Calculated properties

LaH(CN$_2$) [P2$_1$/m] by PBEsol -> volume 12.7 Å³ per atom
Li2InGaS4 [Pc] by r2SCAN -> volume 21.5 Å³ per atom
Cs2Ag2ZrTe4 [P42/mcm] by PBE -> volume 38.4 Å³ per atom [experimental value: Cs2Ag2ZrTe4 (C222): volume 35.74 Å³/atom (diffraction)]
MnAs [P6/mmm] by r2SCAN -> volume 17.5 Å³ per atom [experimental value: MnAs (Pnma): volume 16.73 Å³/atom (diffraction)]
BaAl2Si2 [Pnma] by r2SCAN -> volume 23.4 Å³ per atom [experimental value: volume 23.17 Å³/atom (90 K, diffraction)]
MgPtAl [Fddd], ISPIN = 1 by PBE -> volume 17.7 Å³ per atom
Co$_2$Be$_7$Si$_2$ [P3m1] by PBE -> volume 8.9 Å³ per atom
Zn [R$\bar{3}$m] by r2SCAN -> volume 15.0 Å³ per atom [experimental value: Zn (P63/mmc): volume 15.21 Å³/atom (diffraction)]
LuCoSi$_2$ [Cmcm] by r2SCAN -> volume 15.4 Å³ per atom
EuBe3O4 [P-62c] by PBE -> volume 10.3 Å³ per atom
LiAl$_2$B$_2$ [R$\bar{3}$m] by r2SCAN -> volume 11.9 Å³ per atom
TiBe$_2$P$_2$ [P6$_3$/mmc] by r2SCAN -> volume 13.0 Å³ per atom
KMgBe$_3$N$_3$ [P$\bar{3}$1m] by r²SCAN+rVV10 -> volume 10.9 Å³ per atom
Sc$_2$MgBe [Fm$\bar{3}$m] by r2SCAN -> volume 19.4 Å³ per atom
HfTaFe$_2$Sb$_2$ [I$\bar{4}$2d] by PBE -> volume 18.3 Å³ per atom
Mg$_2$As$_2$O$_7$ [Cm] by r²SCAN+rVV10 -> volume 11.9 Å³ per atom [experimental value: Mg2As2O7 (C2/m): volume 11.77 Å³/atom (diffraction)]
YNb$_4$N$_5$ [R$\bar{3}$m] by PBE -> volume 11.3 Å³ per atom
MnCrSi2O6 [C2/c] by r²SCAN+U+rVV10 -> volume 11.4 Å³ per atom
In$_2$GeP$_2$ [R3m] by r2SCAN -> volume 25.2 Å³ per atom
beta-CrPO$_4$ by r²SCAN+rVV10 -> volume 10.2 Å³ per atom [experimental value: CrPO4 (Imma): volume 11.74 Å³/atom (diffraction)]
ordered Rb$_{0.5}$K$_{1.5}$PtC$_2$ [P3m1] by r²SCAN+rVV10 -> volume 23.9 Å³ per atom
CuBr$_2$ [C2/c] by rev-vdW-DF2 -> volume 28.8 Å³ per atom [experimental value: CuBr2 (C2/m): volume 25.58 Å³/atom (293 K, diffraction)]
Mn$_3$NiN [P4/mmm] by r2SCAN -> volume 11.8 Å³ per atom [experimental value: Mn3NiN (Pm-3m): volume 11.74 Å³/atom (diffraction)]
CsCl-type SrS by r²SCAN+rVV10 -> volume 24.0 Å³ per atom [experimental value: SrS (Fm-3m): volume 27.27 Å³/atom (diffraction)]